First-principles data

| crystal | space group | case | expt. | theory | remark | volume per atom [Å³ per atom] |
|---|---|---|---|---|---|---|
| Sr2BiNbO6 | P4/mmm, No. 123 | - | - | DFT (PBE) | - | 15.5 |
| Au4BN2Cl | P4/mmm, No. 123 | - | - | DFT (PBEsol) | - | 15.4 |
| B20 cobalt monosilicide | P213, No. 198 | - | - | DFT-LDA | - | 10.3 |
| LiAsI4 | C2/m, No. 12 | - | - | DFT-LDA | - | 30.8 |
| Cd2SSe | R3m | R3m order with 12% unlike pairs | - | Stillinger-Weber (force field) | - | 26.2 |
| CoPtNi2Si4 | P21/m | -1.6% biaxial strain in the (001) plane | - | GFN1-xTB (tight binding) | doubtful: it relaxed to a cell whose proportions differ from the given one's by over 8% | 13.8 |
| Sn2Si4CGe5 | Cm, No. 8 | under 6 GPa pressure | - | DFT (r2SCAN) | - | 20.1 |
| α-Ti | P63/mmc | +0.8% biaxial strain in the (0001) plane | unstrained Ti (P63/mmc): volume = 17.66 Å³/atom (diffraction) | DFT (PBE) | - | 17.6 |